- Sr2Ir3Rh [R-3m]: r²SCAN+SOC DOS near E_F (about ±0.4 eV) 0.899 states/eV per atom
- NbWMoS6 [P3m1]: rev-vdW-DF2 DOS near E_F (about ±0.4 eV) 0.258 states/eV per atom
- YbIr2 [Fd-3m], neutral antisite Ir on the Yb sublattice (Ir_Yb), 24-atom cell: PBEsol DOS near E_F (about ±0.4 eV) 1.002 states/eV per atom
- Hf5Te8 [C2/m], Br on the Te site (Br_Te) (site 1 of 3), 1 in 16: r²SCAN DOS near E_F (about ±0.4 eV) 0.470 states/eV per atom
- Hf4TiV2N7 [R3m]: SCAN+rVV10 (remark: not the ground state; doubtful) DOS near E_F (about ±0.4 eV) 0.465 states/eV per atom
- Ta2NbCN2 [P3m1], B on the N site (B_N) (next to 6 Ta), 1 in 8: r²SCAN DOS near E_F (about ±0.4 eV) 0.496 states/eV per atom
- Mo2V2S7Te [P3m1]: r²SCAN+D3(BJ) DOS near E_F (about ±0.4 eV) 0.222 states/eV per atom, spin polarization near the Fermi level -37.50 %, maximum atom-resolved spin moment 0.976 Bohr magnetons
- Nb8RuAl3C4 [Imm2], Ta on the Nb site (Ta_Nb) (site 3 of 4), 6.25% Ta: r²SCAN DOS near E_F (about ±0.4 eV) 0.389 states/eV per atom
- Y2Rh5P2 [P4/mmm], neutral P vacancy, 36-atom cell: MVS DOS near E_F (about ±0.4 eV) 0.558 states/eV per atom
- Cu2Sb-type manganese aluminum germanide [P4/nmm]: LDA DOS near E_F (about ±0.4 eV) 0.626 states/eV per atom, spin polarization near the Fermi level -32.29 %, maximum atom-resolved spin moment 1.958 Bohr magnetons [measured: ordered moment 1.4 μB (powder, for Mn, neutron diffraction)]
- AlB3N3As [Pm]: LDA DOS near E_F (about ±0.4 eV) 0.153 states/eV per atom
- Rh6PtGa [C2/m], neutral antisite Ga on the Rh sublattice (Ga_Rh) (next to 2 Ga, 2 Pt and 8 Rh), 32-atom cell: vdW-DF3-opt2 DOS near E_F (about ±0.4 eV) 1.160 states/eV per atom